How well do first-principles methods describe Rb2HgSnTe4 (I-42m)?

Volume. Calculations give 37.4 Å³/atom with DFT-r2SCAN, 33.12 Å³/atom with DFT (LDA), 35.03 Å³/atom with PET-OMAD-S (machine-learned potential), 35.82 Å³/atom with r²SCAN+rVV10, 33.63 Å³/atom with HSE06+D3, 38.71 Å³/atom with DFT-PBE, 35.21 Å³/atom with DFT-PBEsol, 37.84 Å³/atom with DFT-HSE06 and 35.5 Å³/atom with HSEsol. In the lab it is 35.31 Å³/atom (100 K, diffraction).

Lattice constant a. Calculations give 8.748 Å with DFT-PBEsol. In the lab it is 8.766 Å (100 K, diffraction).

Lattice constant c. Calculations give 7.363 Å with DFT-PBEsol. In the lab it is 7.353 Å (100 K, diffraction).